| Formula | Space group | System | Functional | Remark | Result | observed |
|---|---|---|---|---|---|---|
| Ge2PbC3 | P3m1, no. 156 | - | rev-vdW-DF2 | - | near-Fermi-level density of states (DOS, window half-width ≈ 0.2 eV) 0.190 states/eV per atom | - |
| magnesium titanium oxide (MgTiO3) | P4mm, no. 99 | - | revPBE | doubtful | directionally averaged hole effective mass (harmonic mean) 1.444 m₀ | - |
| Co-Pt-Pd compound Co5Pt3Pd2 | P2/m, no. 10 | FM state | PBEsol | - | unit cell dimension a 6.435 Å; lattice constant b 2.641 Å; unit-cell parameter c 7.797 Å; ρ_calc 14.17 g cm⁻³; average nearest-neighbor distance 2.611 Å; β angle of the conventional unit cell 104.9 ° | - |
| Ruddlesden–Popper K2La2Ti3O10 | - | - | CHGNet 0.3.0 (machine-learned potential) | - | volume per atom 14 A^3/atom | - |
| barium hafnium nitride (BaHfN2) | R3m, no. 160 | - | PW91 | - | calculated smallest direct gap 2.313 eV | BaHfN2 (P4/nmm): smallest direct gap 2.18 eV (298 K, diffuse reflectance) |
| Cd2Zr2P3Cl3 | C2/m | - | PET-OMAD-S+D3(BJ) (machine-learned potential) | - | volume per atom 21 A^3/atom | - |
| B2Al5P2As5 | R3m | - | PBE | - | directionally averaged hole effective mass (harmonic mean) 0.229 m₀ | - |
| lead copper oxide (PbCuO2) | P4/nmm, no. 129 | +1.6% biaxial strain parallel to (001), zero out-of-plane strain | rev-vdW-DF2 | - | average nearest-neighbor distance 2.077 Å; min. Pb–1NN distance 2.331 Å; distance from Pb to its farthest first-shell neighbor 2.331 Å | - |
| Sr3LaVO6 | C2/c | - | PBE+U | - | heat of formation -3.1 eV/atom | - |
| TlAlSSe | R3m, no. 160 | biaxially strained by +1.5% in the (0001) plane | PET-OMat-S (machine-learned potential) | without LO-TO splitting | highest-frequency Γ mode without LO–TO splitting 337 cm^-1 | - |
| CsCl-type TiAu | - | - | PBE | - | near-Fermi-level density of states (DOS, window half-width ≈ 0.2 eV) 1.171 states/eV per atom; average vF 2.726 10⁵ m/s; spin polarization near EF 24.87 %; maximum spin magnetic moment on a single atom 0.725 μB | TiAu (Pmma): ordered moment 0.15 μB (for Ti, at 2 K, by neutron diffraction, on a polycrystal) |
| cubic Mg2Sn | - | P = 0.5 GPa | PBEsol | - | lowest optical phonon frequency at Γ (imaginary shown as negative) 194.4 cm^-1 | - |
| β-Sn3N4 | P63/m | +2% uniaxial strain along [0001] | PBE | - | calculated energy gap 0.1 eV | unstrained Sn3N4 (γ, spinel, Fd-3m): band gap 1.6 eV (direct, approximate) |
| niobium molybdenum nitride (NbMoN2) | P-3m1, no. 164 | P = 10 GPa | PET-OMAD-S (machine-learned potential) | - | volume per atom 10 A^3/atom | - |
| Zr2N2O | P21/m, no. 11 | biaxially strained by -3% in the (001) plane | PBE | - | unit cell dimension a 4.192 Å; lattice constant b 3.373 Å; unit-cell parameter c 8.970 Å; ρ_calc 5.999 g cm⁻³; average nearest-neighbor distance 2.059 Å; min. Zr–1NN distance 1.994 Å | - |
| VBGe2 | R3m, no. 160 | - | LDA | doubtful: it includes the strain energy of another functional's geometry | heat of formation 0.8 eV/atom | - |
| Mn2PtNi5 | Cmmm | - | PBEsol | - | near-Fermi-level density of states (DOS, window half-width ≈ 0.2 eV) 1.050 states/eV per atom; spin polarization near EF 11.26 %; maximum spin magnetic moment on a single atom 3.163 μB | - |
| B4PAsSb2 | Pm, no. 6 | - | PET-OMat-S (machine-learned potential) | - | Debye temperature from elastic constants 573.0 K | - |
| LiHS | Ama2, no. 40 | - | GW (G0W0 from PBE) | - | calculated energy gap 5.8 eV | - |
| TiNbO4 | Cmmm | - | r²SCAN+rVV10 | - | calculated energy gap 0.0 eV | - |
| Li-Ga compound Li3Ga2 | R-3m, no. 166 | - | vdW-DF-C09 | - | volume per atom 15 A^3/atom | volume 15.30 Å³/atom (diffraction) |
| Ta3VO8 | P2/m | - | PBE | - | min. Ta–1NN distance 1.910 Å; distance from Ta to its farthest first-shell neighbor 2.135 Å | - |
| tungsten oxide (WO2) | Pa-3, no. 205 | - | r2SCAN | - | near-Fermi-level density of states (DOS, window half-width ≈ 0.4 eV) 1.002 states/eV per atom | - |
| hexagonal-diamond Ge | - | biaxially strained by +1.2% in the (10-10) plane | HSE06 | doubtful: it includes the strain energy of another functional's geometry | E_strain 4.125 meV/atom | - |